First-principles data

When monoclinic NiV4 in C2/m (-3% isotropic strain within the (001) plane) is calculated with r2SCAN, the longest Ni–neighbour distance in the first coordination sphere is 2.983 angstrom and the out-of-plane strain normal to (001) is 4.831 %. When tetragonal ZrHfSi2As2 in P4mm is calculated with HSE06, the formation energy from the elements is -0.8 eV per atom. When bulk Janus 3R-MoSSe (-1.5% isotropic strain within the (0001) plane) is calculated with PBEsol on HSE06 bands + spin-orbit coupling (remark: doubtful), the directionally averaged electron mobility at 300 K is 199.0 cm²/(V s) and the electron mobility (strain-plane average, 300 K) is 195.2 cm²/(V s). We ran r2SCAN on monoclinic CdCu2SiSTe3 in Cm and found that its atomic volume is 26 Å^3/atom. When tetragonal CdCu2Cl4 in P-42m is calculated with r2SCAN (remark: without LO-TO splitting), the highest Γ-point phonon frequency is 269 cm-1. When monoclinic Sn2Be2P3As in C2 (+2.4% isotropic strain within the (001) plane) is calculated with r2SCAN, the longest As–neighbour distance in the first coordination sphere is 2.294 angstrom and the out-of-plane strain normal to (001) is -1.454 %. When rhombohedral TlRbGe2Cl6 in R3 is calculated with PBEsol, the hole effective mass m_h* harmonically averaged over directions is 0.308 mₑ, the VRH shear modulus G is 4.19 GPa, the E_VRH is 10.88 GPa, the c11 is 14.01 GPa and the c12 is 6.66 GPa. We ran PBEsol on tetragonal Y2Lu3Mg in P4/mmm and found that its c33 is 58.20 GPa, its c44 is 39.15 GPa, its Poisson's ratio (Voigt–Reuss–Hill average) is 0.254, its longitudinal wave speed c_L in a polycrystal is 3.297 km/s, its S-wave velocity of the polycrystalline material is 1.894 km/s and its elastic Debye temperature θ_D is 206.6 K. We ran TASK on tetragonal Cd4MgO5 in I-4 and found that its CBM effective mass is 0.24 mₑ. Experimentally, MgH2 (P42/mnm) has a formation enthalpy of -76.1 kJ/mol, or -0.263 eV per atom. When γ-magnesium hydride in Pbcn (relaxed from Pca21) is calculated with LDA, the formation energy from the elements is -0.3 eV per atom. We ran HSE06 on SnSi7 in Cm (-1.6% biaxial strain in the (001) plane) and found that its atomic volume is 21 Å^3/atom. We ran PBEsol on BaAs3 in C2/m and found that its softest optical mode frequency at q = 0 (negative if unstable) is 42.83 cm-1. We ran HISS on rhombohedral Cr2Ti3 in R-3m (constrained to the Ti3Mo2 lattice) (remark: without LO-TO splitting) and found that its highest Γ-point phonon frequency is 310 cm-1. We ran LDA on tetragonal InNiRh2B in P4/mmm (remark: doubtful: the average over energy may be far from the value at the Fermi level itself, and can even change the other way) and found that its electronic density of states near the Fermi level (within about 0.2 eV) is 0.222 states/eV per atom. We ran r2SCAN on trigonal Sn3Cd3S2Se4 in P-3m1 (constrained to the Pb3Sn3S2Se4 lattice) and found that its softest optical mode frequency at q = 0 (negative if unstable) is -92.19 cm-1. We ran r2SCAN+SOC on cubic InAlSc2 in Fm-3m and found that its formation energy from the elements is -0.5 eV per atom.